Calculated properties

Formula, Space group, Case, Method, Remark, Formation energy from the elements [eV/atom], experimental value
Ga2TlNaTe4, "I422, tetragonal", -, PET-MAD-S 1.6 (machine-learned potential), -, -0.60, -
ordered Sn0.5Ge0.5Se2, "C2/m, monoclinic", -, PBE+D3(BJ), -, -0.26, -
HfSeTe, "P3m1, trigonal", "nanosheet, 1L", PBE+D3(BJ), -, -0.95, -
δ-titanium hydride, "Fm-3m, cubic", -, SevenNet-l3i5 (machine-learned potential), -, -0.49, "formation enthalpy = -144.4 kJ/mol (powder, experimental value quoted from a compilation)"
Ga2Al2N3As, Cm, -, GGA-PBE, -, -0.44, -
LiCs2SbIBr5, "Cm, monoclinic", -, GGA-PBE, -, -1.32, -
Ti3LaSi4, "Pm, monoclinic", -, LDA, -, -0.60, -
ordered Hf0.5Ti0.5S3, "Pm, monoclinic", -, PET-MAD-S 1.6 (machine-learned potential), doubtful: it includes the strain energy of another functional's geometry, -1.27, -